Computed values

| crystal | symmetry | system | theory | remark | result | experiment |
|---|---|---|---|---|---|---|
| GeHf2C2Sn | Imm2 | - | PET-MAD-S 1.6 (machine-learned potential) | - | Hill shear modulus 37.26 GPa; modulus of elasticity (Hill average) 101.3 GPa | - |
| NiAgCuIn intermetallic | Pmmm | - | SevenNet-0 (machine-learned potential) | - | Hill shear modulus 26.74 GPa; modulus of elasticity (Hill average) 74.54 GPa; Poisson's ratio from the Hill-averaged bulk and shear moduli 0.394; polycrystalline P-wave velocity 4.035 km s⁻¹; polycrystalline transverse sound velocity 1.689 km s⁻¹; θ_D from elastic constants 229.2 K | - |
| Mg3ZnO4 | Cmmm | - | MACE-MPA-0 (machine-learned potential) | - | Hill shear modulus 96.08 GPa; modulus of elasticity (Hill average) 238.6 GPa | - |
| YRu4Al8 intermetallic | I4/mmm | - | PET-OMat-S (machine-learned potential) | - | Hill shear modulus 68.07 GPa; modulus of elasticity (Hill average) 174.8 GPa; C11 251.9 GPa; C12 75.82 GPa; C13 80.70 GPa; C33 234.4 GPa | - |
| alpha-cristobalite SiO2 | P41212 | - | rigid-ion Morse (force field) | - | Hill shear modulus 38.93 GPa; modulus of elasticity (Hill average) 66.28 GPa; C11 61.07 GPa; C12 8.69 GPa; C13 -5.02 GPa; C33 40.62 GPa | shear modulus = 39.1 GPa (low cristobalite), Young's modulus = 65 GPa (low cristobalite, 296 K), C11 = 59.4 GPa (single crystal, Brillouin scattering), C12 = 3.8 GPa (Brillouin scattering), C13 = -4.4 GPa (Brillouin scattering), C33 = 42.4 GPa (Brillouin scattering) |
| ordered GaP0.5As0.5 | P-4m2 | same cell size and shape as In2PAs | GGA-PBE | doubtful: the k-mesh, or the interpolation on it, may be too coarse | Hill shear modulus 28.17 GPa; modulus of elasticity (Hill average) 55.17 GPa; C11 57.13 GPa; C12 -4.68 GPa; C13 0.39 GPa; C33 52.38 GPa | - |
| strontium tin niobium oxide (Sr2SnNbO6) | P4/mmm | - | SevenNet-l3i5 (machine-learned potential) | - | Hill shear modulus 65.96 GPa; modulus of elasticity (Hill average) 171.1 GPa; C11 228.7 GPa; C12 118.8 GPa; C13 68.98 GPa; C33 295.9 GPa | - |
| PtZn2 intermetallic | Fm-3m | - | PET-MAD-S 1.6 (machine-learned potential) | - | Hill shear modulus 11.08 GPa; modulus of elasticity (Hill average) 32.19 GPa; C11 127.2 GPa; C12 105.0 GPa; C44 11.04 GPa; Poisson's ratio from the Hill-averaged bulk and shear moduli 0.452 | - |